Calculated properties

Task: estimate the MS-B86bl result for ScYGe2 [Amm2, no. 38].
Answer: near-Fermi-level density of states (DOS, window half-width ≈ 0.2 eV) 0.488 states/eV per atom and average Fermi velocity 4.708 10⁵ m/s

Task: estimate the DFT (LDA) result for MoV2P3 [R32, no. 155].
Answer: ΔHf -0.89 eV atom⁻¹

Q: What does MS1 give for AlGa2InN2P2 [Pm, no. 6]?
A: The volume is 16.5 Å3/atom.

Task: estimate the PBEsol0 result for PbTe [P6_3/mmc, no. 194] (-0.8% uniaxial deformation along [11-20]).
Answer: calculated band gap 0.86 eV
Measurements on unstrained PbTe (Fm-3m) find a band gap of 0.29 eV (powder, diffuse reflectance).

Q: What does DFT-HSE06 give for Sc3N2 [P-3m1, no. 164] (under biaxial strain of +0.5% in the (0001) plane) (remark: without LO-TO splitting)?
A: The highest optical phonon frequency at Γ is 546 cm⁻¹.

Q: What does Hartree-Fock give for La4Se3SPo2 [Cm, no. 8] (remark: doubtful: it includes the strain energy of another functional's geometry)?
A: The excess enthalpy over a mechanical mixture of P-3m1 La2S2Po and P-3m1 La2Se2Po is 6.459 meV per atom.

Task: estimate the r²SCAN+rVV10 result for PtVHfS6 [P3m1, no. 156] (cell parameters taken from HfNbPtS6) (remark: without LO-TO splitting).
Answer: highest optical phonon frequency at Γ 346 cm⁻¹

Task: estimate the DFT-PBEsol result for Sc2MgSe4 [I-42m, no. 121] (cell parameters taken from MgAl2Se4).
Answer: static εr 9.4

Q: What does HISS give for Sc2SnP [Cmcm]?
A: The calculated band gap is 0.00 eV.

Q: What does DFT-HSE06 give for GaAl3In2As4P2 [Cm, no. 8]?
A: The excess enthalpy over a mechanical mixture of P3m1 InAl2As2P and P3m1 InGa2As2P is -2.638 meV per atom.

Task: estimate the LDA+SOC result for BaAu2GaGe [I-4m2] (remark: doubtful: it includes the strain energy of another functional's geometry).
Answer: ΔHf -0.57 eV atom⁻¹

Task: estimate the DFT-r2SCAN result for PbSiC [Imm2, no. 44].
Answer: near-Fermi-level density of states (DOS, window half-width ≈ 0.2 eV) 0.303 states/eV per atom

Q: What does DFT-HSE06 give for ZnPtAgHf [I-4m2, no. 119] (cell parameters taken from HfRhPtZn)?
A: The calculated band gap is 0.00 eV.

Q: What does SG4 give for Ni4PdSc [F-43m, no. 216] (+3% [110] uniaxial strain, lateral dimensions fixed)?
A: The near-Fermi-level density of states (DOS, window half-width ≈ 0.2 eV) is 1.205 states/eV per atom, the elastic strain energy is 9.634 meV per atom and the uniaxial stress σ (positive in tension) is 8.128 GPa.

Task: estimate the PET-OMat-S (machine-learned potential) result for NbHf3CN3 [P3m1, no. 156].
Answer: ΔHf -1.36 eV atom⁻¹

Task: estimate the DFT-HSE06 result for Ga2In4P3As3 [P3m1, no. 156] (at 1 gigapascals).
Answer: minimum optical phonon frequency ω_min at the Γ point (imaginary modes negative) 33.52 cm⁻¹

Task: estimate the DFT (LDA) result for CoAu5 [Cmmm] (remark: not the ground state).
Answer: near-Fermi-level density of states (DOS, window half-width ≈ 0.2 eV) 1.197 states/eV per atom, near-EF spin polarization -74.15 % and maximum local spin moment 1.682 μB

Q: What does DFT-HSE06 give for NiRhLaP2 [I-4m2, no. 119]?
A: The volume is 15.9 Å3/atom.

Q: What does HSE12s give for Os2YP2 [I4/mmm, no. 139]?
A: The volume is 15.5 Å3/atom.

Q: What does DFT-r2SCAN give for In2Al2PAs3 [P-4m2] (+1% biaxial strain in the (110) plane)?
A: The volume is 25.1 Å3/atom.

Q: What does PET-OMat-S (machine-learned potential) give for SnGe2N4 [Imma, no. 74] (under biaxial strain of +1% in the (010) plane)?
A: The elastic strain energy is 3.116 meV per atom and the half-trace of the in-plane stress tensor (compression negative) is 4.422 GPa.

Task: estimate the DFT-r2SCAN result for Pb2ZnCdAs4 [I-4, no. 82].
Answer: near-Fermi-level density of states (DOS, window half-width ≈ 0.2 eV) 0.042 states/eV per atom

Q: What does r²SCAN+SOC give for Zn2CaSi2 [I4/mmm, no. 139]?
A: The near-Fermi-level density of states (DOS, window half-width ≈ 0.4 eV) is 0.184 states/eV per atom.

Task: estimate the PBEsol+DMFT result for Pd3Cr [Pm-3m, no. 221] (cell parameters taken from CrRh3).
Answer: calculated band gap 0.00 eV